In3AlN3Sb in Pm / vdW-DF2 (remark: doubtful: it includes the strain energy of another functional's geometry) / formation energy per atom: -0.09 eV/atom
CsCl-type MgPd / GGA-PBE / electronic density of states near the Fermi level (within about 0.2 eV): 0.430 states/eV per atom / direction-averaged Drude plasma frequency: 7.534 eV / direction-averaged ρλ: 8.152 10⁻¹⁶ Ω m²
ZrSnSe4, sheet, +4.8% uniaxial strain in its plane, at right angles to a shortest lattice vector, other dimensions held / GGA-PBE / electronic density of states near the Fermi level (within about 0.2 eV): 0.193 states/eV per atom
tetragonal Pb2PdHgO4 in No. 123 / SevenNet-0 (machine-learned potential) / atomic volume: 18.9 Å3/atom
trigonal ordered Sn0.25Ge0.25Si0.5O2 in No. 156 / GGA-PBEsol (remark: doubtful) / hole effective mass (harmonic mean over directions): 1.998 m_0
TaSe2, sheet / GGA-PBEsol / E_vac − EF: 5.44 eV
rhombohedral HfSnSe4 in No. 166 / SevenNet-0 (machine-learned potential) / atomic volume: 25.0 Å3/atom
monoclinic ordered GaAs0.25Sb0.75 in No. 8, pressurized to 1.5 GPa / r2SCAN meta-GGA / a-axis lattice constant: 13.99 Å / unit cell dimension b: 4.228 Å / length of lattice vector c: 7.310 Å / density: 5.612 g/cm³ / ⟨dNN⟩: 2.537 Å / minimum first-shell coordination distance d_min of As: 2.448 Å
rhombohedral RuCoNi2Al4 in No. 166 / GGA-PBE / net spin moment: 0.15 μ_B/atom
monoclinic FePtNi2 in No. 12 / EAM (force field) / VRH shear modulus G: 58.28 GPa / VRH-averaged elastic modulus E: 158.5 GPa / Poisson's ratio (Hill): 0.360 / polycrystalline longitudinal elastic wave velocity vl: 4.495 km/s / transverse elastic wave velocity in the polycrystal: 2.104 km/s / elastic-constant Debye temperature TD: 311.4 K
antiperovskite Sr3SnO in Pm-3m / SevenNet-l3i5 (machine-learned potential) / atomic volume: 27.8 Å3/atom
GePb3C3Sn in R3m / PET-OMAD-S (machine-learned potential) / atomic volume: 20.4 Å3/atom
Sc4AlN5 in C2/m, -1% biaxial strain in the (010) plane / PET-OMat-S (machine-learned potential) / strain energy per atom: 3.195 meV/atom / average in-plane normal stress (+ tensile, − compressive): -4.719 GPa
orthorhombic ordered Ge0.375Si0.625 in No. 35, ε = +1.6% along [010], all other strain components zero / GGA-PBEsol (remark: without LO-TO splitting) / highest-frequency Γ mode without LO–TO splitting: 477 1/cm
fluorite CdF2 in Fm-3m, at 8 GPa / GW (G₀W₀@PBE) / calculated smallest direct gap: 6.381 eV [experiment: CdF2 (Fm-3m) at ambient pressure: smallest direct gap 8.7 eV]
trigonal ordered HgS0.5Se0.5 in No. 156 / SevenNet-0 (machine-learned potential) / bulk modulus K: 44 GPa
cubic ordered Al0.75Ga0.25As in No. 215, biaxial ε∥ = -2.25%, (111) plane / GW (G₀W₀@PBEsol) / calculated electronic band gap: 1.62 eV [experiment: unstrained Al0.75Ga0.25As (alloy, F-43m): band gap 2.0 eV (300 K, indirect, Schottky barrier photoresponse)]
SnSeTe in P3m1 / PBE+D3(BJ) / density: 6.638 g/cm³ / ⟨dNN⟩: 2.897 Å / a-axis lattice constant: 4.129 Å / length of lattice vector c: 5.511 Å / average Sn-site bond length (6 nearest neighbors): 2.917 Å
tetragonal Pd2B in No. 140 / GGA-PBE / atomic volume: 12.1 Å3/atom [experiment: Pd2B (Pnnm): volume 12.47 Å³/atom (diffraction)]
rhombohedral MgGeN2 in No. 160 / GGA-PBE / bulk modulus K: 129 GPa
NiPd in P-3m1 / SevenNet-l3i5 (machine-learned potential) (remark: without LO-TO splitting) / highest-frequency Γ mode without LO–TO splitting: 291 1/cm
orthorhombic SnPbGe2 in No. 25, biaxial ε∥ = -1.6%, (100) plane / PET-OMAD-S (machine-learned potential) / atomic volume: 29.6 Å3/atom
rhombohedral Li2TaAsO6 in No. 148 / LDA+U / hole effective mass (harmonic mean over directions): 2.198 m_0
orthorhombic HfMoCo2Si2 in No. 26, biaxial ε∥ = +0.75%, (001) plane / PET-MAD-S 1.6 (machine-learned potential) / strain energy per atom: 1.652 meV/atom / average in-plane normal stress (+ tensile, − compressive): 2.652 GPa
monoclinic Cu2As2O7 in No. 5 / SevenNet-l3i5 (machine-learned potential) (remark: not the ground state) / bulk modulus K: 56 GPa
rhombohedral MoSi7C8 in No. 160, +1% uniaxial strain parallel to [0001] / r2SCAN meta-GGA / average transverse strain: -0.107 %
orthorhombic ordered Ga0.75Al0.25Sb in No. 25, +0.75% uniaxial strain parallel to [010] / HSE06@PBE / calculated smallest direct gap: 0.908 eV
tetragonal SrAl2TiO6 in No. 123 / GGA-PBE / calculated smallest direct gap: 0.794 eV
trigonal TiPbS2Se2 in No. 156, biaxial ε∥ = -0.75%, (0001) plane / rev-vdW-DF2 / a-axis lattice constant: 3.654 Å / length of lattice vector c: 11.96 Å / density: 5.727 g/cm³ / ⟨dNN⟩: 2.609 Å / minimum first-shell coordination distance d_min of Ti: 2.456 Å / longest Ti bond length in the first coordination shell: 2.615 Å
cubic MgPbHfTiO6 in No. 216 / GGA-PBEsol / density: 7.298 g/cm³ / ⟨dNN⟩: 2.121 Å / a-axis lattice constant: 7.958 Å / average Pb-site bond length (12 nearest neighbors): 2.814 Å
orthorhombic PbSnF4 in No. 20, biaxial ε∥ = +2%, (010) plane / GGA-PBEsol / strain energy per atom: 3.354 meV/atom / average in-plane normal stress (+ tensile, − compressive): 1.581 GPa
monoclinic Rb2Fe3GeF12 in No. 12 / r2SCAN meta-GGA / largest single-site spin moment (m_max): 3.700 μB